Computed values

r2SCAN+rVV10 run on InN (space group P4/nmm) finished: cell volume per atom = 14.9 Å³ per atom [experimental value: InN (P63mc): volume = 15.39 Å³/atom (diffraction)]
r2SCAN+rVV10 run on Ba2Mg2Sb2Te (space group R-3m), neutral missing Te atom finished: total magnetic moment change ΔM upon vacancy formation = 0.96 μ_B
r2SCAN0 run on Ca15BeO16 (space group F-43m) finished: cell volume per atom = 12.5 Å³ per atom
r2SCAN+rVV10 run on LiMgGeS3 (space group P-31m) finished: net spin moment = 0.00 μB/atom
r2SCAN run on TlLaTe2 (space group R-3m) finished: formation energy from the elements = -1.35 eV/atom
r2SCAN+rVV10 run on Na4HgTe2(201) surface (space group P4/mmm) finished: surface energy σ = 0.33 J/m2
r2SCAN run on ScHf2Ti6N9(01-18) surface (space group R-3m) finished: vacuum work function = 3.26 eV
PBEsol run on Re2B3 (space group P-3m1) finished: formation energy from the elements = -0.42 eV/atom
r2SCAN run on Sc2TaN3(10-10) surface (space group P6_3/mmc) finished: surface energy σ = 2.17 J/m2
r2SCAN run on Ru8Cu(0001) surface (space group P-3m1) finished: surface energy σ = 1.60 J/m2
RPA, on RPBE's structures run on Ru2TiAl(100) surface (space group P4/mmm), sites: 2 finished: CO adsorption energy (RPA) = -1.89 eV
r2SCAN run on LaNi2Rh3 (space group P6/mmm) finished: bulk elastic modulus = 176 GPa
r2SCAN+rVV10 run on Sc2SbTe (space group P6_3/mmc) finished: cell volume per atom = 25.2 Å³ per atom
r2SCAN run on AuIn (space group Fm-3m) finished: net spin moment = 0.00 μB/atom
HSEsol run on AgAl27Sn14Te14 (space group P1) finished: calculated Eg (with SOC) = 0.72 eV, crystal density = 4.35 g/cc, ΔE vs. competing phases = 103 meV per atom
LDA run on Hf2AlN MAX phase (space group P63/mmc), compare: mixture finished: volume in the local-density approximation = 15.05 Å³ per atom, formation energy in the local density approximation = -1.279 eV/atom